Computed values

DFT-r2SCAN run on Fe4Ir (space group I4/m) finished: density = 11.09 g/cm³, energy above competing phases = 5 meV/atom, cohesive energy = 5.29 eV/atom, states at Fermi level = 0.43 per eV per atom
r2SCAN+U run on orthorhombic lanthanum vanadite finished: largest atomic moment = 1.47 μB, magnetisation = 0.00 T, lead of parallel spins over the best other order = -25 meV per magnetic atom [lab value: ordered moment 1.3 μB (distorted perovskite, for V, neutron scattering)]
DFT-r2SCAN run on monoclinic SrZnAl2S5 (space group P21/c, #14) finished: density = 2.95 g/cm³, energy above competing phases = 56 meV/atom, cohesive energy = 4.29 eV/atom
DFT-r2SCAN run on rhombohedral Nb5Co4Ge (space group R3m, #160) finished: volume = 15 Å³/atom
DFT-r2SCAN run on orthorhombic BiCr2O5(011) surface (space group P212121, #19) (remark: may be polar) finished: surface energy = 1.0 J/m2
r2SCAN+U run on GdMo5O8 (space group P21/c) finished: bulk modulus = 114 GPa
DFT-r2SCAN run on cubic Sc16RuGa6Al9 (space group Fm-3m, #225) finished: bulk modulus = 86 GPa
DFT-r2SCAN run on orthorhombic TiIr2O6 (space group Pnnm, #58) (remark: the magnetic order is undecided) finished: magnetic moment = 0.0 μB/atom